DFT results

Crystal; Space group; Case; experimental value; Functional; Remark; WF [eV]
CuCo(112̄0) slab; P6̄m2; 6.2 Å film; -; optB86b-vdW; -; 4.66
CoMoSi(110) slab; F4̄3m; 9.7 Å film; -; PBEsol; -; 4.77
CoNi2Si6; I4/mmm; (100) surface, 5.7 Å film; -; PBE; -; 4.97
Al₅Cu₄Ag(010) slab; Cm; 6.1 Å film; -; PBEsol; -; 4.71
BeVMn; Ama2; (010) surface, 11.6 Å film; -; PBEsol; doubtful; 4.31
PbSn₂Si(010) slab; P2₁/m; 4.4 Å film; -; r2SCAN; -; 4.17
In₃Ni₂(101̄0) slab; P3̄m1; 3.8 Å film; -; LDA; -; 4.22
ordered Sn₀.₅Ge₀.₅Sb₂Te₄; Cm; two-dimensional crystal, 2 layers; -; PBE+D3(BJ); doubtful; 4.96
trigonal Te; P3221; (0001) surface, 10.0 Å film; Te (P3121): work function = 4.7 eV (polycrystal, preferred literature value); PBE; -; 4.48
TiHfN(010) slab; Cmmm; 11.2 Å film; -; PBEsol; -; 3.62
β-MoTe₂; -; two-dimensional crystal, 2 layers; MoTe2 (1T' (monoclinic), P21/m): work function = 4.5 eV (film, UPS); r2SCAN; -; 4.56
MoHfAs₄(010) slab; Cm; 8.4 Å film; -; r2SCAN; -; 4.52